First-principles data

[r2SCAN+SOC] rhombohedral BaInPtZn (space group No. 160), ε = +1.5% along [0001], all other strain components zero: density of states N(E) averaged over approximately E_F ± 0.2 eV = 0.418 states/eV per atom, average v_F = 5.188 10⁵ m/s, strain energy = 1.252 meV atom⁻¹, uniaxial stress (tension positive) = 1.034 GPa
[DFT-r2SCAN] cubic FeHfInIr (space group No. 216) (remark: without LO-TO splitting): ω_max(Γ) = 220 cm⁻¹
[rVV10] monoclinic As2Se3 (space group No. 12): volume per atom = 25.1 Å³/atom; vs experiment: volume 23.13 Å³/atom (diffraction)
[DFT-PBEsol] Ca2Mg4Te5S (space group C2/m): bulk modulus K = 49 GPa
[DFT-r2SCAN] MnZnSn2O6 (space group R3): largest on-site spin moment = 4.338 μB
[DFT (LDA)] Cd3SSe2 (space group I-4m2): softest optical mode frequency at q = 0 (negative if unstable) = 39.46 cm⁻¹
[vdW-DF2] rhombohedral CCdN2 (space group No. 166): calculated electronic band gap = 1.96 eV
[PET-OMAD-S (machine-learned potential)] orthorhombic Ga3HfNb3Ti3Zr2 (space group No. 35): S-wave velocity of the polycrystalline material = 1.869 km/s, Debye temperature derived from elastic moduli = 242.2 K
[DFT-r2SCAN] orthorhombic Al4Cu2Pt (space group No. 65): bulk modulus K = 142 GPa
[DFT-r2SCAN] orthorhombic AlK3P2 (space group No. 72), +1.6% (001) biaxial strain: strain energy = 2.099 meV atom⁻¹, mean in-plane stress σ_∥ (positive = tensile) = 0.708 GPa
[WC] Hf2Zr2O (space group P-3m1): density of states N(E) averaged over approximately E_F ± 0.2 eV = 0.834 states/eV per atom
[DFT-HSE06] rhombohedral CrNY2 (space group No. 166): S-wave velocity of the polycrystalline material = 2.925 km/s, Debye temperature derived from elastic moduli = 350.9 K
[MACE-MPA-0 (machine-learned potential)] rhombohedral Be4HgS2Te3 (space group No. 160) (remark: doubtful: it relaxed to a cell whose proportions differ from the given one's by over 8%): heat of formation = -0.39 eV/atom
[DFT-HSE06] tetragonal Ag2BeBr4 (space group No. 121): calculated lowest direct bandgap = 3.841 eV
[DFT (LDA)] orthorhombic ordered Mg0.5Zn0.5Se (space group No. 33): heat of formation = -0.94 eV/atom
[GAM] cubic Ir2Pb3Sn (space group No. 224): softest optical mode frequency at q = 0 (negative if unstable) = 47.06 cm⁻¹